Q: What does GW (G₀W₀@PBE) give for CsBrF6 [R-3, #148]?
A: The calculated band gap is 7.0 eV.

Q: What does HSE06@PBE give for Cs2KSbI6 [Fm-3m, #225]?
A: The calculated band gap is 3.0 eV.

Task: estimate the HSE06@PBE result for Al3As2Sb [Imm2, #44] ((001) biaxial strain, ε∥ = +2%, ε⊥ = 0).
Answer: calculated band gap 1.7 eV

Task: estimate the PBE0 result for HgZnO2 [P3m1, #156].
Answer: calculated band gap 0.6 eV

Q: What does GW (G₀W₀@PBEsol) give for ScGaAl2N4 [Pm, #6] (ε_[010] = +2.25%, uniaxial)?
A: The calculated band gap is 4.1 eV.

Q: What does PW91 give for RuCoSi2 [P4/mmm, #123] (at a pressure of 3 GPa)?
A: The calculated band gap is 0.0 eV.

Task: estimate the PBE+D3(BJ) result for HfSnS2Se2 [P3m1, #156] (at a pressure of 1 GPa).
Answer: calculated band gap 0.6 eV

Q: What does PBE+D3(BJ) give for In3GaSe4 [P3m1] (+1.5% uniaxial strain along [1-100])?
A: The calculated band gap is 0.2 eV.

Task: estimate the WC result for WMoSi4 [P2] (+4.5% uniaxial strain along [100], other dimensions held).
Answer: calculated band gap 0.0 eV

Task: estimate the HSE06 result for Sr2HfZrO6 [I4/m, #87] ((001) biaxial strain, ε∥ = +1.6%, ε⊥ = 0).
Answer: calculated band gap 5.4 eV

Q: What does HSE06@PBE give for defect chalcopyrite HgGa2Se4 (uniaxially strained by +1.5% along [001], zero transverse strain)?
A: The calculated band gap is 1.8 eV.
In the lab, unstrained HgGa2Se4 (I-4) shows a band gap of 1.95 eV.

Q: What does HSE03 give for half-Heusler ScNiSb?
A: The calculated band gap is 0.3 eV.
Measurements on ScNiSb (F-43m) find a band gap of 0.38 eV (Arrhenius fit of resistivity).

Q: What does HSE06 give for pyrite-type PtBi2 [Pa-3, #205]?
A: The calculated band gap is 0.0 eV.
Experiment gives it a band gap of 0 eV (a metal, no gap).

Task: estimate the HSE06 result for wurtzite AlN [P63mc, #186] ([0001], [1-100] shear strain component = +1.5%).
Answer: calculated band gap 5.7 eV
Measurements on unstrained AlN (wurtzite, P63mc) find a band gap of 6.1 eV (0 K).

Task: estimate the PW91 result for a two-dimensional structure of SnS2 (εxx = +1.6%, other strain components zero, x ∥ shortest lattice vector).
Answer: calculated band gap 1.5 eV

Task: estimate the HSE06@PBE result for In3Ga3S2Se4 [Cm] (-1% uniaxial strain along [100]).
Answer: calculated band gap 1.4 eV

Task: estimate the PBEsol result for Hg4Sb [R-3m, #166] (lattice parameters set to Hg4As values).
Answer: calculated band gap 0.0 eV

Task: estimate the r2SCAN+D3(BJ) result for In8TeSSe6 [R3m, #160] (-2% (0001) biaxial strain).
Answer: calculated band gap 1.1 eV

Q: What does SCAN give for Ta2O5 [I4/mmm]?
A: The calculated band gap is 2.0 eV.
Experimentally, Ta2O5 (phase not stated) has a band gap of 3.9 eV.

Q: What does HSE06 give for In4Se3S [P3m1, #156]?
A: The calculated band gap is 1.0 eV.

Q: What does HSE06@PBE give for Li4SrSe2Br2 [P4/mmm, #123] (uniaxially strained by +1.5% along [110], zero transverse strain)?
A: The calculated band gap is 3.6 eV.

Q: What does optB88-vdW give for Sr2HfPbO6 [C2/m, #12]?
A: The calculated band gap is 1.6 eV.

Q: What does revTPSS give for Sn2GeSiO8 [I-4] (+1.6% biaxial strain in the (110) plane)?
A: The calculated band gap is 1.7 eV.

Q: What does PBEsol give for rutile VO2 [P42/mnm] (+2% biaxial strain in the (001) plane)?
A: The calculated band gap is 0.0 eV.
Measurements on unstrained VO2 (monoclinic) find a band gap of 0.7 eV (semiconducting phase below 67 C).